- β-quartz germanium dioxide: r2SCAN+D3(BJ) min. optical phonon freq. at Γ (imag. as negative) -117.5 cm⁻¹, mean electronic dielectric constant ε$_∞$ 2.602, zero-frequency electronic refractive index (directional average) 1.613, birefringence Δn (n$_e$ − n$_o$) 0.011 [experiment: GeO2 (P42/mnm): electronic permittivity = 4.4 (along c); GeO2 (hexagonal, P3121): refractive index = 1.71, size of the birefringence = 0.04]
- stannite copper cadmium germanium selenide, +0.75% isotropic strain within the (110) plane: r²SCAN lattice parameter a 5.781 Å, cell length c 11.17 Å, crystal density 5.588 g/cm^3, average nearest-neighbor distance 2.446 Å, smallest first-neighbour distance of selenium 2.411 Å, longest Se bond length in the first coordination shell 2.675 Å [experiment: unstrained Cu2CdGeSe4 (stannite, I-42m): density = 5.707 g/cm³ (300 K, X-ray); unstrained Cu2CdGeSe4 (tetragonal stannite, I-42m): a = 5.748, c = 11.053 Å (diffraction)]
- V2NbN3 (P-6), +1.5% biaxial strain in the (0001) plane: r²SCAN (remark: doubtful: the average over energy may be far from the value at the Fermi level itself, and can even change the other way) electronic density of states near the Fermi level (within about 0.2 eV) 0.257 states/eV per atom
- monoclinic SnSi$_2$O$_6$ (#5), +1% uniaxial deformation along [001]: GGA-PBEsol mean atomic volume 14 A^3/atom
- rock-salt PbTe (Fm-3m): HSE06@PBE theoretical lowest direct band-gap energy E$_{dir}$ 0.996 eV [experiment: smallest direct gap = 0.32 eV (rocksalt, 300 K, direct)]
- L12 PtNi3 (Pm-3m): GGA-PBEsol electronic density of states near the Fermi level (within about 0.2 eV) 1.629 states/eV per atom, spin polarization near E$_F$ -61.43 %, G$_{VRH}$ 102.0 GPa, VRH Young's modulus 267.4 GPa, elastic stiffness c11 319.2 GPa, elastic stiffness c12 194.1 GPa
- cubic perovskite TiSnO$_3$: GGA-PBEsol mean atomic volume 12 A^3/atom
- orthorhombic MoW$_2$O$_9$ (#65), +3.6% isotropic strain within the (001) plane: MS2 theoretical bandgap energy 0.3 eV
- tetragonal TiHfPb$_2$O$_6$ (#123): LDA crystal density 9.629 g/cm^3, average nearest-neighbor distance 2.121 Å, lattice parameter a 4.004 Å, cell length c 7.924 Å, ⟨d⟩ from the Ti site to its 6 NNs 1.967 Å
- monoclinic InAlScYN$_4$ (#8), -1.2% uniaxial deformation along [001]: r²SCAN theoretical lowest direct band-gap energy E$_{dir}$ 2.235 eV
- TaNb3As2P2 (Cm): GGA-PBE smallest first-neighbour distance of niobium 2.535 Å, longest Nb bond length in the first coordination shell 2.629 Å
- Co3Pt2Si10 (I4/mmm), -1.5% biaxial strain in the (100) plane: GGA-PBEsol theoretical bandgap energy 0.0 eV
- rhombohedral Al$_4$In$_3$P$_4$As$_3$ (#160): MACE-MPA-0 (machine-learned potential) (remark: without LO-TO splitting) highest phonon wavenumber at q = 0 (without LO–TO splitting) 416 cm⁻¹
- monoclinic WHfO$_4$ (#4), shear strain of +1.5% between the [100] and [010] directions: GGA-PBEsol theoretical bandgap energy 0.0 eV
- tetragonal GaAlAg$_2$Se$_4$ (#82): MS2 mean atomic volume 25 A^3/atom
- rhombohedral AlH$_3$ (aluminum hydride) (#167), -2% uniaxial deformation along [0001]: r²SCAN min. optical phonon freq. at Γ (imag. as negative) 328.7 cm⁻¹